DFT results

1. rhombohedral Zr₃Te₂S (space group No. 155), (0001)-plane biaxial strain: +1.6%, cell clamped out of plane: GGA-PBE min. optical phonon freq. at Γ (imag. as negative) 108.8 1/cm
2. tetragonal CsPbBr₃ (space group No. 140): GGA-PBEsol relative energy vs. the Pnma polymorph 7.84 meV per atom
3. SnVS₂Se₂, 2D slab: DFT-LDA WF 5.78 eV
4. orthorhombic RuNbO₄ (space group No. 65), sheared by +1.5% between the [001] and [010] axes: r2SCAN meta-GGA magnetization M 0.21 μB/atom
5. NiAs-type CrTe (space group No. 194): DFT-LDA magnetization M 1.66 μB/atom; vs observed: saturation moment per atom = 1.25 μB
6. trigonal LiInS₂ (space group No. 156): PET-MAD-S 1.6 (machine-learned potential) polycrystalline shear modulus in the Voigt-Reuss-Hill approximation 15.52 GPa, polycrystalline Young's modulus (Hill) 40.88 GPa, C11 70.86 GPa, C12 35.25 GPa, C13 19.56 GPa, C33 53.11 GPa
7. fluorite-type AuIn₂, (001) biaxial strain, ε = -1%: PBEsol+D3(BJ) volume 22.2 Å^3/atom; vs observed: unstrained AuIn2 (Fm-3m): volume = 22.91 Å³/atom (diffraction)
8. HfMoN2 (space group P-3m1), -0.8% biaxial strain in the (10-10) plane: r2SCAN meta-GGA (remark: doubtful: the k-mesh, or the interpolation on it, may be too coarse) average DOS within approximately ±0.2 eV of the Fermi level 0.277 states/eV per atom, mean Fermi speed 3.634 10⁵ m/s
9. orthorhombic BaSrHfZrO₆ (space group No. 47), sheared by +2.25% between the [001] and [010] axes: GGA-PBE (remark: doubtful: the cells may differ in a second way, such as a distortion that only some of them made, so their differences needn't come from the stated change) harmonic mean of the directional hole effective masses 1.190 m₀
10. monoclinic Sc₃GaAl₂N₆ (space group No. 8): GGA-PBEsol minimum distance from Sc to its nearest neighbors 2.028 Å, d_max from Sc to its first coordination shell 2.162 Å
11. alpha-quartz SiO2 (space group P3121): Vashishta (force field) min. optical phonon freq. at Γ (imag. as negative) 114.1 1/cm
12. γ-InSe (space group R3m), +1.6% uniaxial strain along [11-20], other dimensions held: HSE06+D3(BJ)-ATM calculated direct gap E_g,dir 0.879 eV; vs observed: unstrained InSe (rhombohedral, R3m): smallest direct gap = 1.35 eV
13. L12 MnPt3 (space group Pm-3m), at 3 GPa: GGA-PBEsol average DOS within approximately ±0.2 eV of the Fermi level 0.804 states/eV per atom, mean Fermi speed 4.105 10⁵ m/s, spin polarisation in the vicinity of the Fermi level 30.03 %, highest spin magnetic moment among all atomic sites 3.665 Bohr magnetons, unscreened plasma energy averaged over polarisation directions 6.209 eV, orientationally averaged ρλ figure of merit 7.457 10⁻¹⁶ Ω m²; vs observed: MnPt3 (Cu3Au type, Pm-3m) at ambient pressure: ordered moment = 3.64 μB (for Mn)
14. MgCdZn2O4 (space group P3m1), +2% biaxial strain in the (11-20) plane, other dimensions held: GGA-PBE harmonic mean of the directional hole effective masses 0.715 m₀
15. trigonal TaMo₃S₅Se₃ (space group No. 156): r2SCAN+rVV10 (remark: doubtful) magnetization M 0.06 μB/atom
16. Sr2NbPbO6 (space group P4/mmm): GGA-PBEsol unit-cell parameter a 4.166 Å, cell parameter along the c axis 8.428 Å, density 6.486 g/cc, average nearest-neighbour interatomic distance 2.206 Å